First-principles data

crystal  space group  system  theory  remark  result  measured
NiIrSi  Pnma  -  r2SCAN  the magnetic order is undecided  largest atomic moment 0.07 μB; magnetisation 0.03 T; size of the spin polarisation at Fermi level 9 %; lead of parallel spins over the best other order 0.0 meV per magnetic atom  -
Mg2CdZnS4  Pmn21  (110) surface plane  r2SCAN  -  surface energy 0.54 J/m2  -
La16Pd15ZnSb32  I-42m  (112) surface plane  r²SCAN+rVV10  -  surface energy 0.96 J/m2  -
Mn5O8  C2/m  -  r²SCAN+U+rVV10  -  largest atomic moment 4.09 μB; magnetisation 0.00 T; lead of parallel spins over the best other order -3 meV per magnetic atom  ordered moment 3.8 μB (for Mn, give or take 0.2, the largest of three sites, at 9 K, by neutron diffraction, on a powder)
TaMo4Si3  I4/mcm  (100) surface plane  r2SCAN  -  work function 3.98 eV  -
RbLiMgO2  C2/m  -  r2SCAN  -  net magnetic moment 0.00 μB/atom  -
Sc4In2O9  P-3c1  -  r2SCAN  -  density 5.09 g/cm³; energy above competing phases 39 meV/atom; cohesive energy 6.25 eV/atom  -
Ca2BeAsP  C2/m  (100) surface plane  r²SCAN+rVV10  -  semilocal ionisation energy 3.31 eV; semilocal electron affinity 2.33 eV  -
Hf3C2N  P-3m1  neutral vacant N site, at the N-rich extreme  r2SCAN  -  formation energy 3.56 eV  -
Mn24Si8O32ClF15  P1  -  r²SCAN+U  -  volume 12.2 Å³/atom  -
Hf5Si3  P63/mcm  (11-22) surface plane  the study of adsorption in HSE06 (starting from r²SCAN's structures)  -  adsorption energy of CO by HSE06 -4.46 eV  -
Ta2MnFe3  P63/mmc  -  r2SCAN  -  formation energy -0.08 eV/atom  -
GaAl2N3  Cmc21  -  derived from a search for surface states (r²SCAN)  -  share of the crystal's semilocal gap that the face keeps 81 %  -
As16S17  P1  vanadium substitutional on As  the study of a defect in DD-RSH-CAM (with r²SCAN+rVV10's lattice and size correction)  -  defect's donor level by DD-RSH-CAM, below the conduction-band bottom 2.88 eV; defect's acceptor level by DD-RSH-CAM, above the valence-band top 2.25 eV; defect's deepest level by DD-RSH-CAM, from the nearer band edge 0.90 eV  -
Fe3Sn  P63/mmc  -  PBEsol  -  formation energy 0.06 eV/atom  -
Zr4PdCu3  Pmm2  -  r2SCAN  -  formation energy -0.26 eV/atom  -